DFT results

DFT-HSE06 gives cobalt phosphosulphide [Pmn2<sub>1</sub>, no. 31] a computed smallest valence-to-conduction band gap at the same k-point of 1.848 eV, a median photon energy hν for optical transitions of 4.836 eV and an energy relative to the Pca21 phase of 5.23 meV/atom.
DFT (LDA) gives Cd3ZnSe2Te2 [R3m] a formation energy of -0.3 eV per atom.
DFT-HSE06 predicts that CaIn<sub>2</sub>Te<sub>4</sub> (calcium indium telluride) [I422, no. 97] has a computed smallest valence-to-conduction band gap at the same k-point of 1.706 eV, an arithmetic mean of the Voigt and Reuss shear moduli of 9.17 GPa, an aggregate Young's modulus Y (VRH) of 24.67 GPa, an elastic constant C<sub>11</sub> of 30.29 GPa, an elastic constant C<sub>12</sub> of 28.05 GPa and an elastic constant C<sub>13</sub> of 13.51 GPa.
r²SCAN-L gives tellurium [P3<sub>1</sub>21, no. 152] (under uniaxial strain of -1.2% in the [0001] direction) an E<sub>strained</sub> − E<sub>unstrained</sub> of 0.470 meV/atom and a uniaxial stress σ (positive in tension) of -0.378 GPa.
MACE-MPA-0 (machine-learned potential) predicts that Ca3Fe2O5Br2 [I4/mmm] has an average volume per atom of 16 Å^3/atom.
DFT-HSE06 predicts that PdRh<sub>3</sub>Ni<sub>4</sub>As<sub>2</sub>P<sub>2</sub> [Amm2, no. 38] has an electronic DOS in a window of about ±0.4 eV centered on the Fermi energy of 0.255 states/eV per atom.
WC predicts that CuAg2In2 [P-3m1] has an electronic DOS in a window of about ±0.2 eV centered on the Fermi energy of 0.247 states/eV per atom.
DFT-PBEsol gives Mn16SiGe [C2/m] a formation energy of -0.1 eV per atom.
DFT-PBEsol gives Fe<sub>6</sub>AlSi (iron aluminum silicide) [R-3m, no. 166] a magnetic moment of 1.3 μB/atom. When Fe3Al0.5Si0.5 (alloy, Fm-3m) is measured, the saturation moment per atom is 1.18 μB (spontaneous magnetisation at 300 K, vibrating sample magnetometer).
DFT-r2SCAN gives Ti<sub>5</sub>Pt<sub>3</sub> intermetallic [P-4m2, no. 115] an electronic DOS in a window of about ±0.2 eV centered on the Fermi energy of 0.690 states/eV per atom.
rMS-RPBEl gives SrO2 [Pnma] an average volume per atom of 18 Å^3/atom. Measurements on SrO2 (I4/mmm) find a volume of 13.76 Å³/atom (diffraction).
DFT-r2SCAN gives bismuth monophosphide [C2/m, no. 12] (pressurized to 0.5 GPa) an average volume per atom of 29 Å^3/atom.
RPA@PBEsol gives Fe<sub>3</sub>Ni intermetallic [R-3m, no. 166] (remark: doubtful: it includes the strain energy of another functional's geometry) a formation energy of -0.1 eV per atom.
DFT-PBEsol predicts that TiMnPd6 [P4/mmm] (remark: without LO-TO splitting) has a highest Γ-point phonon frequency of 225 1/cm.
DFT-PBEsol gives trigonal barium silicide (under uniaxial strain of +0.8% in the [11-20] direction) an electronic DOS in a window of about ±0.2 eV centered on the Fermi energy of 0.373 states/eV per atom, an average Fermi velocity of 5.958 10⁵ m/s, an E<sub>strained</sub> − E<sub>unstrained</sub> of 0.481 meV/atom and a uniaxial stress σ (positive in tension) of 0.664 GPa.
DFT-HSE06 predicts that Ti<sub>3</sub>CrSe<sub>8</sub> (titanium chromium selenide) [P-3m1, no. 164] has a magnetic moment of 0.2 μB/atom.
AM05 predicts that TiMnCo<sub>4</sub>Sn<sub>2</sub> intermetallic [P4/nmm, no. 129] has an electronic DOS in a window of about ±0.4 eV centered on the Fermi energy of 0.562 states/eV per atom, a spin polarisation near the Fermi level of 13.41 % and a largest atomic spin magnetic moment of 3.256 Bohr magnetons.
DFT-PBEsol predicts that Ta<sub>2</sub>VCo<sub>3</sub> intermetallic [P6<sub>3</sub>/mmc, no. 194] has a formation energy of -0.3 eV per atom.
DFT-PBEsol gives Ti<sub>8</sub>CoPd<sub>3</sub> intermetallic [P4/mmm, no. 123] (biaxial ε<sub>∥</sub> = +3%, (110) plane) a strain perpendicular to the (110) plane of -2.916 %.
DFT-r2SCAN gives Pb<sub>2</sub>S<sub>3</sub> (lead sulfide) [P2<sub>1</sub>/c, no. 14] (pressurized to 0.5 GPa) an average volume per atom of 26 Å^3/atom.
MACE-MPA-0 (machine-learned potential) predicts that ordered CaMgSi<sub>0.5</sub>Ge<sub>0.5</sub> [P2<sub>1</sub>/m, no. 11] has an average volume per atom of 23 Å^3/atom.
DFT (LDA) gives MnGaAl<sub>2</sub> intermetallic [I4/mmm, no. 139] a formation energy of -0.1 eV per atom.
DFT-HSE06 gives MgWMn2B4 [Pmmm, No. 47] a bulk modulus of 202 GPa.
HSE06+D3(BJ) predicts that Hf<sub>2</sub>VS<sub>6</sub> (hafnium vanadium sulfide) [R-3, no. 148] (biaxially strained by +3% in the (0001) plane, cell otherwise fixed) has a largest atomic spin magnetic moment of 1.118 Bohr magnetons.
DFT-HSE06 predicts that TaCo<sub>3</sub>Si<sub>5</sub> (tantalum cobalt silicide) [I-4m2, no. 119] has a formation energy of -0.3 eV per atom.
TM predicts that cubic BaFeO<sub>3</sub> (+2.4% axial strain along [001] at fixed cross-section) has an electronic DOS in a window of about ±0.2 eV centered on the Fermi energy of 0.233 states/eV per atom, a spin polarisation near the Fermi level of -13.32 %, a largest atomic spin magnetic moment of 2.996 Bohr magnetons, an E<sub>strained</sub> − E<sub>unstrained</sub> of 4.963 meV/atom and a uniaxial stress σ (positive in tension) of 5.411 GPa.
MACE-MPA-0 (machine-learned potential) predicts that Sr<sub>5</sub>N<sub>2</sub>Se<sub>2</sub> [C2/m, no. 12] (biaxial ε<sub>∥</sub> = +1.5%, (001) plane) has an E<sub>strained</sub> − E<sub>unstrained</sub> of 3.238 meV/atom and an average of the two in-plane principal stresses (tension taken as positive) of 1.249 GPa.
DFT-PBEsol predicts that H<sub>4</sub>FeO<sub>2</sub>Br<sub>2</sub> [C2/m, no. 12] (90° spin-spiral state) has an average distance from each atom to its closest neighbor of 1.391 angstrom.
PET-OMat-S (machine-learned potential) gives AgLi<sub>8</sub> intermetallic [I4/mmm, no. 139] an average volume per atom of 18 Å^3/atom.
DFT-r2SCAN predicts that Ca<sub>2</sub>Co<sub>2</sub>CuO<sub>5</sub> (calcium cobalt copper oxide) [Amm2, no. 38] (biaxial ε<sub>∥</sub> = +1%, (001) plane) has a maximum distance from Cu to its first-shell neighbors of 1.936 angstrom and a strain perpendicular to the (001) plane of -0.674 %.
r²SCAN+D3(BJ)-ATM gives C<sub>2</sub>N<sub>2</sub>S<sub>2</sub>Se [Pnma, no. 62] (biaxially strained by +3.6% in the (001) plane, cell otherwise fixed) an average electron effective mass of 0.87 m0.
SevenNet-0 (machine-learned potential) predicts that Mn5Pd [Amm2] has a bulk modulus of 255 GPa.